With PET-OMAD-S+D3(BJ) (machine-learned potential), we obtain for tetragonal ordered In$_{0.25}$Ga$_{0.5}$Al$_{0.25}$As (#115) (-1.2% axial strain in the [100] direction) an atomic volume of 23.2 Å³/atom.
With WC, we obtain for α-cesium tin triiodide (#221) (+2.4% axial strain in the [111] direction) an atomic volume of 47.2 Å³/atom. When unstrained CsSnI3 (Pnma) is measured, the volume is 43.59 Å³/atom (300 K, diffraction).
Calculations on orthorhombic ordered Ge$_{0.375}$Si$_{0.625}$ (#25) (ε$_{biax}$ = +2% in the (001) plane) with PET-OMat-S (machine-learned potential) yield an atomic volume of 22.1 Å³/atom.
Calculations on hexagonal TiMn$_{2}$ (#194) (+3% axial strain in the [1-100] direction) with PBEsol yield an atomic volume of 12.3 Å³/atom. When unstrained TiMn2 (P63/mmc) is measured, the volume is 13.27 Å³/atom (diffraction).